{"formula": "Na2YScSe3S", "sg": "Pm", "xc": "HSE06", "longitudinal wave speed c_L in a polycrystal [km s⁻¹]": 4.605, "polycrystalline shear wave velocity [km s⁻¹]": 2.722, "Debye temperature from elastic constants [K]": 312.9}
{"formula": "La₃GaO₆ (lanthanum gallium oxide)", "sg": "Cmc2₁", "case": "12 GPa", "xc": "HSE06", "computed minimum direct band gap [eV]": 5.852}
{"formula": "Sc3SiC", "sg": "Pm-3m", "xc": "PBEsol", "D(E) averaged from about 0.2 eV below to about 0.2 eV above E_F [states/eV per atom]": 0.451, "VRH shear modulus G [GPa]": 92.56, "Hill Young's modulus E_H [GPa]": 219.2, "elastic stiffness constant C11 [GPa]": 272.6, "elastic stiffness constant C12 [GPa]": 36.97, "elastic stiffness constant C44 [GPa]": 78.71}
{"formula": "AlAsSnSe", "sg": "P3m1", "xc": "AFQMC", "E_coh per atom [eV atom⁻¹]": 3.605}
{"formula": "NaBaAgSnTe₃S", "sg": "P1", "xc": "PBEsol", "remark": "doubtful: the cell and its end members may not have kept one structure", "excess enthalpy over a mechanical mixture of I4̄ NaBaAgSnS₄ and I4̄ NaBaAgSnTe₄ [meV/atom]": 8.130}
{"formula": "InSiTe₂S", "sg": "C2", "case": "2 GPa", "xc": "rVV10", "volume per atom [Å³/atom]": 27}
{"formula": "Mg₂In₂Se₅ (magnesium indium selenide)", "sg": "P3̄m1", "xc": "TASK", "CBM effective mass [m₀]": 0.21}
{"formula": "Cs₂AcLaSe₃S", "sg": "Pm", "xc": "PBEsol", "remark": "doubtful", "CBM effective mass [m₀]": 0.55}
{"formula": "RbTlCuAuI₄", "sg": "C2", "case": "uniaxial strain ∥ [100]: +0.5%", "xc": "PBEsol", "remark": "without LO-TO splitting", "maximum zone-center phonon frequency (no LO-TO splitting) [cm-1]": 250}
{"formula": "NaSr₂LaSe₄ (sodium strontium lanthanum selenide)", "sg": "P2/m", "xc": "PBEsol", "remark": "without LO-TO splitting", "maximum zone-center phonon frequency (no LO-TO splitting) [cm-1]": 178}
{"formula": "Ti-Pt-In compound TiPt₃In₂", "sg": "P4/mmm", "xc": "PBEsol", "lowest optical phonon frequency at Γ (imaginary shown as negative) [cm-1]": 40.25}
{"formula": "Ba4SrTe5", "sg": "R-3m", "xc": "r2SCAN", "remark": "without LO-TO splitting", "maximum zone-center phonon frequency (no LO-TO splitting) [cm-1]": 144}
{"formula": "Na₂TlNbO₄ (sodium thallium niobium oxide)", "sg": "I4̄2m", "case": "(001)-plane biaxial strain: -3%, cell clamped out of plane", "xc": "PBEsol", "lowest optical phonon frequency at Γ (imaginary shown as negative) [cm-1]": 40.85, "mean electronic dielectric constant ε_∞": 4.083, "orientationally averaged refractive index in the long-wavelength limit": 2.021, "birefringence n_∥ − n_⊥ relative to the optic axis": -0.049}
{"formula": "ZrCoNiSi₂ (zirconium cobalt nickel silicide)", "sg": "I4̄m2", "case": "+2% uniaxial deformation along [001], cell otherwise fixed", "xc": "OFR2", "computed VBM–CBM gap [eV]": 0.0}
{"formula": "BaO₃ (barium oxide)", "sg": "Aea2", "xc": "HSE06", "volume per atom [Å³/atom]": 17}
{"formula": "AlHfNbO6", "sg": "P-31c", "xc": "PBEsol", "K_0 [GPa]": 202}
{"formula": "TiSi₃C₄", "sg": "P4̄m2", "xc": "r2SCAN", "directionally averaged hole effective mass (harmonic mean) [m₀]": 0.639}
{"formula": "magnesium boronitride", "sg": "P4/mmm", "xc": "r2SCAN+SOC", "formation energy per atom [eV atom⁻¹]": -1.0}
{"formula": "TaV₃C₄ (tantalum vanadium carbide)", "sg": "Pm3̄m", "xc": "LDA", "volume per atom [Å³/atom]": 9}
{"formula": "Zn₂Si (zinc silicide)", "sg": "Fm3̄m", "case": "under biaxial strain of -1% in the (001) plane", "xc": "LDA", "remark": "without LO-TO splitting", "maximum zone-center phonon frequency (no LO-TO splitting) [cm-1]": 265}
{"formula": "Ge₃Si₇", "sg": "R3m", "case": "under biaxial strain of +0.75% in the (0001) plane", "xc": "AM05", "volume per atom [Å³/atom]": 21}
{"formula": "Ca-Pd-Zn-Ag compound Ca₄Pd₄ZnAg", "sg": "C2/m", "xc": "PBEsol", "lowest optical phonon frequency at Γ (imaginary shown as negative) [cm-1]": 58.11}
{"formula": "GeSnS₃Te", "sg": "P3m1", "case": "(0001)-plane biaxial strain: -1.5%, cell clamped out of plane", "xc": "r2SCAN+D3(BJ)", "lowest optical phonon frequency at Γ (imaginary shown as negative) [cm-1]": 27.05}
{"formula": "CsBaCO₃F", "sg": "P6̄m2", "xc": "PBEsol", "elastic stiffness constant C44 [GPa]": 11.97, "Poisson's ratio from the Hill-averaged bulk and shear moduli": 0.317, "longitudinal wave speed c_L in a polycrystal [km s⁻¹]": 3.884, "polycrystalline shear wave velocity [km s⁻¹]": 2.010, "Debye temperature from elastic constants [K]": 249.7}
{"formula": "Cd₃SnTe₄ (cadmium tin telluride)", "sg": "R3̄m", "xc": "r2SCAN", "lowest optical phonon frequency at Γ (imaginary shown as negative) [cm-1]": 33.71}
{"formula": "W-Zn-Cd-Al compound W₃ZnCd₂Al₆", "sg": "Fmmm", "xc": "r2SCAN", "average bond length from Cd to its 12 closest atoms [Å]": 2.825}
{"formula": "Ga4NAs2Sb", "sg": "I-42m", "case": "at 0.5 GPa", "xc": "LDA", "volume per atom [Å³/atom]": 20}
{"formula": "WCo3Al2", "sg": "P4/mmm", "xc": "PET-OMat-S (machine-learned potential)", "VRH shear modulus G [GPa]": 120.8, "Hill Young's modulus E_H [GPa]": 302.5, "elastic stiffness constant C11 [GPa]": 354.9, "elastic stiffness constant C12 [GPa]": 121.3, "elastic stiffness constant C13 [GPa]": 147.7, "elastic stiffness constant C33 [GPa]": 288.4}
{"formula": "PdCoO₂ delafossite", "xc": "HISS", "computed VBM–CBM gap [eV]": 0.0, "experimental value": "band gap 0 eV (a metal, no gap)"}
{"formula": "Sr-Ni-Sn compound SrNiSn₃", "sg": "Fmm2", "xc": "HSEsol", "volume per atom [Å³/atom]": 24, "experimental value": "SrNiSn3 (I4mm): volume 24.44 Å³/atom (diffraction)"}
{"formula": "InAl₂P₂N", "sg": "Imm2", "xc": "LDA", "computed VBM–CBM gap [eV]": 0.9}
{"formula": "LaZnSi (lanthanum zinc silicide)", "sg": "P6̄m2", "case": "under biaxial strain of +1% in the (0001) plane", "xc": "HSE06", "lowest optical phonon frequency at Γ (imaginary shown as negative) [cm-1]": 115.2}